Calculations on Mn3VO6 (C2) with r2SCAN+U yield a volume of 11.3 Å³ per atom.
With r2SCAN+rVV10, we obtain for CsHfO2F (P4/mmm) a volume of 15.3 Å³ per atom.
With DFT-PBE, we obtain for Sr2SiS4 (P21) a volume of 25.3 Å³ per atom.
With DFT-PBE, we obtain for CsAlF4 (C2/c) a volume of 22.8 Å³ per atom. In experiments on CsAlF4 (P-62m), the volume is 16.12 Å³/atom (diffraction).
With hybrid DFT (HSE06), we obtain for wurtzite MnO (P63mc) a volume of 13.2 Å³ per atom. Experimentally, it has a volume of 13.26 Å³/atom (diffraction).
With r2SCAN+U, we obtain for CoMn3O8 (Pm) a volume of 9.8 Å³ per atom.
Calculations on Rb3MnO3 (C2/m) with DFT (r2SCAN) yield a volume of 19.9 Å³ per atom.
Calculations on HgCo2S4 (Fd-3m) with DFT-PBE yield a volume of 17.4 Å³ per atom.
Calculations on Cr2CClF (P2/m) with r2SCAN+rVV10 yield a volume of 12.8 Å³ per atom.
Calculations on Hf9Os4Si (P63/mmc) with DFT (r2SCAN) yield a volume of 19.2 Å³ per atom.
With DFT (r2SCAN), we obtain for Gd2RuGe2 (C2/m) a volume of 21.1 Å³ per atom.
Calculations on (C4H4N2)(C2I2) (P-1) with r2SCAN+D4 yield a volume of 15.5 Å³ per atom. Measurements on it find a volume of 15.73 Å³/atom (293 K, diffraction).
Calculations on Ba8Mn13Pd3O40 (P-1) with r2SCAN+U yield a volume of 13.0 Å³ per atom.
With r2SCAN+rVV10, we obtain for ThRuC6 (P6/mmm) a volume of 12.0 Å³ per atom.
With DFT (r2SCAN), we obtain for Cs2Pb4O7 (P-3) a volume of 21.2 Å³ per atom.
Calculations on MnFeSiO4 (Cmc21) with r2SCAN+U yield a volume of 10.7 Å³ per atom.
Calculations on CsIr(PO4)2 (C2/m) with hybrid DFT (HSE06) yield a volume of 15.6 Å³ per atom.
Calculations on NaScO2 (I41/amd) with hybrid DFT (HSE06) yield a volume of 11.3 Å³ per atom. In the lab, NaScO2 (R-3m) shows a volume of 11.77 Å³/atom (diffraction).
Calculations on beryllium fluoride (BeF2) (I4/mcm) with hybrid DFT (HSE06) yield a volume of 13.6 Å³ per atom. In the lab, BeF2 (P6222) shows a volume of 12.43 Å³/atom (diffraction).
With r2SCAN+rVV10, we obtain for SrCd2As2 (P-3m1) a volume of 25.4 Å³ per atom.
With DFT (r2SCAN), we obtain for NaLiGeO3 (Cm) a volume of 12.5 Å³ per atom.
With r2SCAN+D4, we obtain for La2GeBr2 (R-3m) a volume of 34.0 Å³ per atom.
Calculations on Li2RhAs (F-43m) with DFT (r2SCAN) yield a volume of 13.0 Å³ per atom.
Calculations on MnRhRuO6 (P42nm) with DFT (r2SCAN) yield a volume of 10.0 Å³ per atom.